Calculated properties

With DFT (r2SCAN), we obtain for MnP-type MoAs (100) (12.1 Å thick film) a theoretical VBM–CBM gap of 0.00 eV. With DFT (PBEsol), we obtain for ScSnSbTe4 in F222 a theoretical VBM–CBM gap of 0.00 eV. With hybrid DFT (HSE06), we obtain for tetragonal Pb2ZrTiO6 in I4/m, No. 87 a theoretical VBM–CBM gap of 3.34 eV. With hybrid DFT (HSE06), we obtain for rhombohedral CsPt2Se3 in R-3m, No. 166 a theoretical VBM–CBM gap of 1.76 eV. Experimentally, CdSe (F-43m) has a band gap of 1.7 eV (zincblende, 300 K). Calculations on zinc-blende CdSe in F-43m with BLYP yield a theoretical VBM–CBM gap of 0.42 eV. Experimentally, KSb (P21/c) has a band gap of 0.9 eV. With DFT (PBE), we obtain for monoclinic KSb in P21/c, No. 14 a theoretical VBM–CBM gap of 0.65 eV. Calculations on rhombohedral InAlO3 in R3c, No. 161 with LAK yield a theoretical VBM–CBM gap of 3.38 eV. Calculations on a freestanding sheet of rhombohedral SnBiSbTe4 in R3m, No. 160 (1L) with rev-vdW-DF2 yield a theoretical VBM–CBM gap of 0.69 eV. Calculations on orthorhombic AgCuNiSn in Pmn21, No. 31 with DFT (r2SCAN) yield a theoretical VBM–CBM gap of 0.00 eV. With DFT (r2SCAN), we obtain for the (100) surface of Ga4AlP5 in I-4m2 (5.8 Å film) a theoretical VBM–CBM gap of 0.61 eV. Experiment gives bulk CoPt (phase not stated) a band gap of 0 eV (metallic, no gap). Calculations on fct CoPt (110) (3.8 Å thick film) with rVV10 yield a theoretical VBM–CBM gap of 0.00 eV. With PBE0@PBE, we obtain for monoclinic Y2SiGeO7 in Cm, No. 8 a theoretical VBM–CBM gap of 7.12 eV. Calculations on the (11-20) surface of α-NaAlO2 in R-3m (8.6 Å film) with hybrid DFT (HSE06) yield a theoretical VBM–CBM gap of 4.52 eV. With HSEsol, we obtain for a freestanding sheet of WSSe a theoretical VBM–CBM gap of 2.35 eV. Calculations on orthorhombic MoSi2C3 (010) in Imm2, No. 44 (4.8 Å thick film) with DFT (PBE) yield a theoretical VBM–CBM gap of 0.00 eV. Calculations on orthorhombic Ga2Al2As3P in Fmm2, No. 42 with HSE06@PBE yield a theoretical VBM–CBM gap of 1.81 eV. With hybrid DFT (HSE06), we obtain for orthorhombic SrMgHfTiO6 in Pmmm, No. 47 a theoretical VBM–CBM gap of 3.58 eV. Calculations on a sheet of SnGeBi4Te8 in C2/m (2 layers) with r2SCAN+rVV10 yield a theoretical VBM–CBM gap of 0.77 eV. Calculations on the (11-20) surface of CsRb3IrCuC4 in P3m1 (5.5 Å film) with hybrid DFT (HSE06) yield a theoretical VBM–CBM gap of 0.50 eV. Calculations on trigonal InGaSe2 in P3m1, No. 156 with hybrid DFT (HSE06) yield a theoretical VBM–CBM gap of 1.15 eV. With PBE0, we obtain for ScInN2 in P4/mmm a theoretical VBM–CBM gap of 2.00 eV. Calculations on monoclinic Lu2GeSiO7 in Cm, No. 8 with DFT (r2SCAN) yield a theoretical VBM–CBM gap of 4.88 eV. Calculations on Cd2HgSeTe2 in P3m1 with DFT (PBE) yield a theoretical VBM–CBM gap of 0.00 eV. Calculations on trigonal HfTa2C3 in P-3m1, No. 164 with WC yield a theoretical VBM–CBM gap of 0.00 eV. Calculations on monoclinic HfSnTe2S2 in P2/m, No. 10 with DFT-LDA yield a theoretical VBM–CBM gap of 0.00 eV. Calculations on monoclinic ZnCd2Ga2GeO8 in Cm, No. 8 with mBJ yield a theoretical VBM–CBM gap of 2.34 eV. Calculations on orthorhombic CuAs2 (100) in Pnnm, No. 58 (11.9 Å thick film) with PW91 yield a theoretical VBM–CBM gap of 0.00 eV. With revTPSS, we obtain for monoclinic GeCSi6 in Cm, No. 8 a theoretical VBM–CBM gap of 0.00 eV. Calculations on a freestanding sheet of trigonal PbHgTe2 in P3m1, No. 156 (1L) with r2SCAN+D3(BJ) yield a theoretical VBM–CBM gap of 0.74 eV. With DFT (r2SCAN), we obtain for monoclinic Zr4SiN3 in P2/m, No. 10 a theoretical VBM–CBM gap of 0.00 eV. When Nb4NiSi (P4/mcc) is measured, the band gap is 0 eV (a metal, no gap). Calculations on tetragonal Nb4NiSi in P4/mcc, No. 124 with DFT (PBEsol) yield a theoretical VBM–CBM gap of 0.00 eV. With r2SCAN0, we obtain for monoclinic TiGe2O6 in C2, No. 5 a theoretical VBM–CBM gap of 6.99 eV.